DFT results

Q: What does HSE06 give for a (100)-oriented monoclinic zirconium diselenide surface (space group P21/c, #14) (t_film = 6.4 Å)?
A: The electron affinity is 4.91 eV.
In the lab, ZrSe2 (P-3m1) shows an electron affinity of 5.02 eV ((001) face, photoemission threshold minus known band gap).

Q: What does PBEsol give for tetragonal Li4Ag2BiSb (space group P-4m2, #115)?
A: The energy of mixing from Li2AgBi and Li2AgSb in the F-43m structure is 2.031 meV/atom.

Q: What does LDA give for cubic Cs2RbAgF6 (space group Fm-3m, #225) (remark: doubtful: the average over energy may be far from the value at the Fermi level itself, and can even change the other way)?
A: The density of states within about 0.4 eV of the Fermi level is 0.541 states/eV per atom.

Task: estimate the r²SCAN result for the (100) surface of BSbO4 (space group I-4) (4.8 Å film).
Answer: calculated band gap 3.93 eV